DFT-PBEsol run on ScGaBr6 (No. 225) finished: cell volume per atom = 34.0 Å³ per atom
PET-OMAD-S+D3(BJ) (machine-learned potential) run on MgHgZnS3 (No. 156) finished: cell volume per atom = 21.6 Å³ per atom
TPSS run on Hf2Zr3N4 (No. 164) finished: cell volume per atom = 13.2 Å³ per atom
PET-MAD-S 1.6 (machine-learned potential) run on Pt, ε_[001] = -1.2%, uniaxial finished: cell volume per atom = 15.4 Å³ per atom [experiment: unstrained Pt (Fm-3m): volume = 15.09 Å³/atom (diffraction)]
hybrid DFT (HSE06) run on CsMg2I5 (No. 5) finished: cell volume per atom = 48.6 Å³ per atom
DFT (r2SCAN) run on MgZnSSe (P2/m), at 6 GPa finished: cell volume per atom = 17.1 Å³ per atom
DFT (r2SCAN) run on CuBS2 (I-42d) finished: cell volume per atom = 14.0 Å³ per atom
CHGNet 0.3.0 (machine-learned potential) run on rock-salt CdTe (Fm-3m) finished: cell volume per atom = 28.9 Å³ per atom [experiment: CdTe (F-43m): volume = 34.01 Å³/atom (diffraction)]